Simulation summary

With PBE, we obtain for orthorhombic Sn3HfF10 [Pmmm, orthorhombic] (at 6 GPa) an electron effective mass of 0.42 electron masses. Calculations on orthorhombic Ca6As2Cl3Br3 [Pmmm, orthorhombic] with PET-OMAD-S (machine-learned potential) yield a formation energy of -1.96 eV per atom. With PET-OMat-S (machine-learned potential), we obtain for rhombohedral Al7P2As5 [R3m, rhombohedral] a lowest optical phonon at the zone centre (negative if imaginary) of 42.20 cm⁻¹. Calculations on rhombohedral LiInF4 [R-3m, rhombohedral] with PET-MAD-S 1.6+D3(BJ) (machine-learned potential) yield a formation energy of -2.88 eV per atom. Calculations on YFe5 [P6/mmm] with rev-vdW-DF2 yield a density of states within about 0.2 eV of the Fermi level of 0.919 states/eV per atom, a spin polarisation near the Fermi level of 1.70 % and a largest spin moment on one atom of 1.928 μB. Calculations on rhombohedral Li4Fe3CoSe8 [R-3m, rhombohedral] with vdW-DF-C09 (remark: doubtful: it includes the strain energy of another functional's geometry) yield a formation energy of -0.53 eV per atom. With optB88-vdW, we obtain for diamond-cubic Ge a volume of 23.8 Å³ per atom. In the lab, it shows a volume of 22.63 Å³/atom (diffraction). With SevenNet-0 (machine-learned potential), we obtain for cubic MnFeTi4O8 [F-43m, cubic] a volume of 11.4 Å³ per atom. Calculations on monoclinic NbTi3O8 [C2/m, monoclinic] (+0.75% biaxial strain in the (001) plane) with PBE yield a largest spin moment on one atom of 0.170 μB, an energy relative to the unstrained cell of 1.012 meV/atom and a mean in-plane stress, positive in tension of 2.216 GPa. With r2SCAN, we obtain for trigonal VSn2S6 [P-3m1, trigonal] (at 3 GPa) a magnetic moment of 0.11 μB per atom. With MACE-MPA-0 (machine-learned potential), we obtain for Pb3ZrTi2O9 [P4mm] a formation energy of -2.50 eV per atom. With r2SCAN+rVV10, we obtain for trigonal PbSi2CGe2 [P3m1, trigonal] (remark: doubtful: it includes the strain energy of another functional's geometry) a formation energy of 0.32 eV per atom. Calculations on monoclinic InAl3N4 [Cm, monoclinic] (+0.5% uniaxial strain along [001]) with PBE+D3(BJ) yield a computed smallest direct gap of 2.250 eV. Calculations on KLaZr2O6 [Pmm2] with PBEsol (remark: doubtful: it includes the strain energy of another functional's geometry) yield a formation energy of -3.27 eV per atom. With PET-OMAD-S (machine-learned potential), we obtain for tetragonal Ba2TiSnO6 [P4mm, tetragonal] (+2% biaxial strain in the (001) plane) an energy relative to the unstrained cell of 9.566 meV/atom and a mean in-plane stress, positive in tension of 5.529 GPa. With MACE-MPA-0 (machine-learned potential), we obtain for trigonal HfZr3Nb2N6 [P3m1, trigonal] a formation energy of -1.51 eV per atom. Calculations on orthorhombic Pb3Sn5 [C222, orthorhombic] with SevenNet-l3i5 (machine-learned potential) yield a volume of 30.4 Å³ per atom. Calculations on trigonal MnFeNi [P3m1, trigonal] with r2SCAN (remark: doubtful: it includes the strain energy of another functional's geometry) yield a formation energy of 0.45 eV per atom. Calculations on TaNbO5 [P1] (P1 order with 33% unlike pairs) with r2SCAN (remark: doubtful: it includes the strain energy of another functional's geometry) yield an energy relative to the Pm order of -2.950 meV/atom. With LDA, we obtain for wurtzite InSb (+3% biaxial strain in the (11-20) plane) (remark: without LO-TO splitting) a highest zone-center phonon of 175 cm⁻¹. Measurements on unstrained InSb (F-43m) find a highest zone-centre phonon of 184.8 cm⁻¹. With PBEsol, we obtain for Sc2O3 [R-3c] (on the lattice of Y2O3) a hole mass (harmonic mean over directions) of 1.078 m_e. Calculations on HfZrNb2N4 [Pmm2] (+2% biaxial strain in the (001) plane) with r2SCAN yield a computed band gap of 0.00 eV. With LDA, we obtain for orthorhombic ZnB2CSi [Pmn2_1, orthorhombic] a density of states within about 0.2 eV of the Fermi level of 0.112 states/eV per atom. Calculations on zinc-blende AlP with AM05 yield a bulk modulus of 85 GPa. Experimentally, it has a bulk modulus of 95 GPa. Calculations on orthorhombic Pb2ScTaO6 [Amm2, orthorhombic] with MACE-MPA-0 (machine-learned potential) yield a shear modulus (Hill average) of 52.03 GPa and a Young's modulus (Hill average) of 133.7 GPa. Calculations on orthorhombic IrCo3 [Cmmm, orthorhombic] (-1.5% biaxial strain in the (001) plane) with PBEsol yield a lattice constant a of 4.988 Å, a lattice constant b of 6.970 Å, a lattice constant c of 2.586 Å, a density of 13.63 g/cm³, a mean distance to the nearest neighbour of 2.494 Å and a shortest distance from Ir to its first shell of neighbours of 2.494 Å. Calculations on orthorhombic AgCuS [Cmcm, orthorhombic] with PBE yield a formation energy of -0.12 eV per atom. With r2SCAN, we obtain for orthorhombic SrPbTi2O6 [Pmm2, orthorhombic] (+1.5% shear strain between [001] and [100]) (remark: doubtful: two programs disagree under PBEsol) a hole mass (harmonic mean over directions) of 1.050 m_e. Calculations on rhombohedral BaCaF4 [R-3m, rhombohedral] (+1.5% biaxial strain in the (11-20) plane) with MACE-MPA-0 (machine-learned potential) yield a volume of 17.6 Å³ per atom. Calculations on rhombohedral InF3 [R-3c, rhombohedral] (at 15 GPa) with GLLB-SC yield a computed smallest direct gap of 8.032 eV. Experiment gives InF3 (R-3c) at ambient pressure a band gap of 8.2 eV. With BLYP+D3, we obtain for trigonal InGaSb2 [P3m1, trigonal] an elastic constant C44 of 17.99 GPa, a Poisson's ratio (Hill average) of 0.262, a Vickers hardness (empirical estimate) of 3.423 GPa, a longitudinal speed of sound in a polycrystal of 3.661 km/s, a transverse speed of sound in a polycrystal of 2.081 km/s and an elastic Debye temperature of 212.7 K. With r2SCAN, we obtain for tetragonal Sn2P [I4_1/amd, tetragonal] (+0.75% biaxial strain in the (001) plane) a density of states within about 0.2 eV of the Fermi level of 0.352 states/eV per atom.